tetragonal Ca2HfGeO6 (I4/m) by MS2 → V/N 11.5 Å³ per atom
tetragonal InAlS2 (I-42d) by HSE06 → E_form -0.82 eV per atom
monoclinic CuAsSe4 (C2/c) by HSE06 (remark: doubtful: it includes the strain energy of another functional's geometry) → relative energy E_rel (reference: C2/m structure) -67.50 meV per atom
Ga2Te5 (I4/m), +3.38% shear strain between [001] and [100] by HSE06 (remark: doubtful) → average electron effective mass 0.20 m0
CuV3O8 (C2/m), +1% biaxial strain in the (010) plane by WC → D(E) averaged from about 0.4 eV below to about 0.4 eV above EF 0.382 states/eV per atom, maximum atom-resolved spin moment 0.462 Bohr magnetons
monoclinic Co2Ag2Ir3 (Cm), (001) biaxial strain, ε∥ = +1.6%, ε⊥ = 0 by HISS → calculated bandgap 0.00 eV
Zr2WCr2Mo (C2/m) by rVV10 → D(E) averaged from about 0.2 eV below to about 0.2 eV above EF 0.609 states/eV per atom
monoclinic Rb3LiAg2Bi2 (Pm) by PBEsol → mh* (harmonic average over directions) 1.408 m0, VRH shear modulus G 5.64 GPa, VRH-averaged elastic modulus E 15.15 GPa, polycrystalline Poisson's ratio ν (Hill average) 0.343, vL (polycrystal) 2.110 km/s
trigonal Co2Cu3In5 (P3m1) by PBEsol → mass per unit volume 8.552 g/cm³, mean nearest-neighbor separation 2.627 angstrom, lattice constant a 3.052 angstrom, unit-cell parameter c 21.25 angstrom, average of the 6 shortest interatomic distances from the Co site 2.631 angstrom
monoclinic Y3Pd2Cd4 (C2/m) by r2SCAN → D(E) averaged from about 0.2 eV below to about 0.2 eV above EF 0.444 states/eV per atom
orthorhombic TaW3Se8 (Imm2), [100] axis strained uniaxially by +1.5% by rev-vdW-DF2 → calculated bandgap 0.00 eV
tetragonal magnesium titanate (MgTiO3) (P4mm) by PBE0 → calculated bandgap 5.53 eV [measured: MgTiO3 (R-3): band gap 3.7 eV (298 K)]
rhombohedral Mg2Hg2SeTe3 (R3m) by r2SCAN → V/N 33.0 Å³ per atom
monoclinic PtPd2Zn6 (C2/m), (001) biaxial strain, ε∥ = -2.25%, ε⊥ = 0 by r2SCAN+SOC → D(E) averaged from about 0.2 eV below to about 0.2 eV above EF 0.242 states/eV per atom
monoclinic MgZn3Se4 (Cm), Cm configuration, 42% heteroatomic pairs by PET-OMAD-S (machine-learned potential) → V/N 23.3 Å³ per atom
tetragonal Cd4SnSe5 (I4/mmm), [110] axis strained uniaxially by -0.75% by PBEsol → V/N 23.0 Å³ per atom
orthorhombic Ba2WO5 (Pnma), +1% (001) biaxial strain by r2SCAN → E(ε) − E(0) 1.183 meV per atom, direction-averaged in-plane stress σip (positive for tension) 1.465 GPa
orthorhombic OsC4O4 (Ibam) by HSE06 → calculated lowest direct band-gap energy E_dir 3.266 eV
RuSn2 (I4/mcm) by r2SCAN → V/N 19.6 Å³ per atom [measured: volume 19.37 Å³/atom (diffraction)]
tetragonal GdMnRuGe2 (I-4m2) by MACE-MPA-0 (machine-learned potential) (remark: not the ground state) → bulk modulus K 127 GPa
tetragonal Ca2Ni2O5 (P4/mmm) by MACE-MPA-0 (machine-learned potential) → V/N 11.9 Å³ per atom
orthorhombic V2FeC2 (Cmc21) by r2SCAN → calculated bandgap 0.00 eV
tetragonal HfRh4Ag2Si (P4/mmm) by HSE06 → V/N 14.9 Å³ per atom
orthorhombic Hf3InC (Cmcm) by PET-OMat-S (machine-learned potential) → bulk modulus K 122 GPa